Calculated properties

Q: What does r²SCAN give for AuBiCa [No. 194]?
A: The mean atomic volume is 27 Å3/atom.
Experiment gives AuBiCa (F-43m) a volume of 26.80 Å³/atom (diffraction).

Task: estimate the PET-MAD-S 1.6 (machine-learned potential) result for AgAuBa<sub>2</sub>In [No. 44] (uniaxial strain ∥ [010]: +1.2%).
Answer: mean atomic volume 31 Å3/atom

Q: What does HSE06 give for Mg<sub>2</sub>O<sub>3</sub>V [No. 71] (uniaxial strain ∥ [010]: -1%)?
A: The mean atomic volume is 9 Å3/atom.

Task: estimate the r²SCAN result for Cs2H2SSe [P-1] (P-1 order with 0% unlike pairs) (remark: doubtful: a label or description may not fit the structure that was computed).
Answer: mean atomic volume 32 Å3/atom

Task: estimate the HSE06 result for Ag4Au4Al [Cm] (+1% biaxial strain in the (001) plane).
Answer: mean atomic volume 17 Å3/atom

Q: What does HSE06 give for BaF<sub>6</sub>Sn [No. 225] (biaxially strained by -1.6% in the (111) plane)?
A: The mean atomic volume is 24 Å3/atom.

Q: What does HSE06 give for MgO<sub>3</sub>Si [No. 14] (biaxially strained by +2% in the (100) plane) (remark: doubtful: the cell isn't fully relaxed)?
A: The mean atomic volume is 11 Å3/atom.
Experimentally, unstrained MgO3Si (Pbca) has a volume of 10.41 Å³/atom (diffraction).

Task: estimate the MACE-MPA-0 (machine-learned potential) result for Al<sub>2</sub>PtTi<sub>6</sub> [No. 189].
Answer: mean atomic volume 17 Å3/atom

Q: What does GFN1-xTB (tight binding) give for Nb<sub>5</sub>Se<sub>2</sub> [No. 139] (remark: doubtful: it relaxed to a cell whose proportions differ from the given one's by over 8%)?
A: The mean atomic volume is 18 Å3/atom.

Q: What does LAK give for HfGeSi2O8 [I-4m2]?
A: The mean atomic volume is 10 Å3/atom.

Task: estimate the Tersoff (force field) result for wurtzite OZn (biaxially strained by -1.2% in the (10-10) plane).
Answer: mean atomic volume 12 Å3/atom
Measurements on unstrained OZn (P63mc) find a volume of 11.80 Å³/atom (diffraction).

Q: What does MACE-MPA-0 (machine-learned potential) give for AuIrS<sub>4</sub> [No. 10] (biaxially strained by +1.5% in the (001) plane)?
A: The mean atomic volume is 20 Å3/atom.